Computed values

[EAM (force field)] monoclinic Fe₃CoPt₄ (space group #12), +0.5% uniaxial strain along [001]: V/N = 12.9 A^3/atom
[PBE+D3(BJ)] zinc-blende GaP (space group F-43m), +3% shear strain between [110] and [001] (remark: without LO-TO splitting): top zone-centre optical mode = 366 cm⁻¹; vs experiment: unstrained GaP (F-43m): highest zone-centre phonon 364.8 cm⁻¹ (far-infrared ellipsometry)
[DFT-PBEsol] orthorhombic Cd₃SeTe₂ (space group #44), +3.6% shear strain between [010] and [100]: hole effective mass (harmonic mean over directions) = 0.127 m_e, strain energy = 1.135 meV per atom, shear stress component = 0.321 GPa
[PBE+D3(BJ)] ordered In₀.₇₅Ga₀.₂₅Te, 2D sheet, -1.5% biaxial strain in its plane (remark: doubtful): conduction band minimum below the vacuum level = 4.00 eV
[DFT-PBE] orthorhombic Sn₃Sb (space group #47) (remark: doubtful): Fermi-surface average of v_F = 9.261 10⁵ m/s
[SevenNet-l3i5 (machine-learned potential)] Cr2CN (space group P4/mmm) (remark: not the ground state): C44 = 31.35 GPa
[DFT-PBEsol] calcite-type MgCO₃: compression modulus = 111 GPa; vs experiment: bulk modulus 111 GPa (magnesite, single crystal, K0' = 4, high-pressure X-ray diffraction)
[PET-MAD-S 1.6 (machine-learned potential)] SiC (space group P-6m2) (remark: doubtful: it includes the strain energy of another functional's geometry): E_form = 0.18 eV/atom; vs experiment: SiC (cubic, F-43m): formation enthalpy -66.9 kJ/mol (298 K)